tetragonal NPdSr (P4_2/mmc); r²SCAN+rVV10; volume: 18.5 A^3/atom
orthorhombic BrHgRbSe (C222_1); r²SCAN+rVV10; volume: 31.6 A^3/atom
trirutile zinc tantalate; r2SCAN; volume: 11.5 A^3/atom [measured: ZnTa2O6 (Pbcn): volume = 11.32 Å³/atom (diffraction)]
tetragonal samarium vanadate (I4_1/amd); r2SCAN; volume: 14.1 A^3/atom [measured: volume = 13.89 Å³/atom (diffraction)]
hexagonal AuLiMg2 (P6_3/mmc); r2SCAN; volume: 19.0 A^3/atom
monoclinic chlorine nitrate (P2_1/m); vdW-DF3-opt2; volume: 15.9 A^3/atom
hexagonal monosodium phosphoramidate (P6_3); r2SCAN; volume: 9.5 A^3/atom
monoclinic B2O9Si2Zn2 (P2_1); r²SCAN+rVV10; volume: 12.7 A^3/atom
monoclinic F4GaLi (P2_1/c); r2SCAN; volume: 10.4 A^3/atom
rock-salt lead selenide (Fm-3m); r²SCAN+rVV10; volume: 28.9 A^3/atom [measured: volume = 28.45 Å³/atom (120 K, diffraction)]
Cu2IrO3 (C2/m); r2SCAN; volume: 11.8 A^3/atom
cubic B3Ca4LiN6 (Im-3m); r²SCAN+rVV10; volume: 12.6 A^3/atom [measured: volume = 12.86 Å³/atom (diffraction)]
tetragonal KNa2NbO4 (I-42m); r2SCAN; volume: 15.9 A^3/atom
tetragonal CaF4S2Y2 (I4mm); optB86b-vdW; volume: 15.9 A^3/atom
cubic Er7Tl (Fm-3m); r2SCAN; volume: 29.4 A^3/atom
tetragonal lithium tetraiodoindate (I-4); LDA; volume: 36.5 A^3/atom [measured: LiInI4 (P21/c): volume = 40.04 Å³/atom (diffraction)]
tetragonal hafnium diantimonide (P4/nmm); r2SCAN; volume: 24.2 A^3/atom [measured: HfSb2 (Pnnm): volume = 24.00 Å³/atom (diffraction)]
orthorhombic AgLaNb4O12 (Pmc2_1); r2SCAN; volume: 13.6 A^3/atom
orthorhombic KPbTl (Imma); r²SCAN+rVV10; volume: 33.4 A^3/atom
CrSBr (F-43m); r²SCAN+rVV10; volume: 22.0 A^3/atom
Ba2HfTiO6 (P4mm); r2SCAN; volume: 13.8 A^3/atom
TlAuO2 (I-42d); PBEsol; volume: 15.2 A^3/atom
orthorhombic bismuth triiodide (Cmcm); r²SCAN+D4; volume: 41.5 A^3/atom [measured: BiI3 (R-3): volume = 42.23 Å³/atom (diffraction)]
monoclinic Ba3Ga2O8Ti (Pc); r2SCAN; volume: 14.7 A^3/atom
YScAu2Sn2 (P-4m2); r²SCAN+rVV10; volume: 23.5 A^3/atom
cubic HN3Sr3Th (Pm-3m); HSE06; volume: 17.9 A^3/atom
Li5NCl2 (R-3m); r2SCAN; volume: 13.5 A^3/atom
monoclinic CsF7Sb2 (C2); PBE0; volume: 21.8 A^3/atom [measured: CsF7Sb2 (C2/c): volume = 18.58 Å³/atom (diffraction)]
trigonal GeLaO6Ta (P312); r2SCAN; volume: 13.2 A^3/atom
monoclinic HK2NbO4 (Cm); PBEsol; volume: 13.2 A^3/atom
tetragonal Ga4LuTi2 (I4/mmm); r2SCAN; volume: 17.3 A^3/atom
tetragonal Ag2InTi2 (I4/mmm); r2SCAN; volume: 18.1 A^3/atom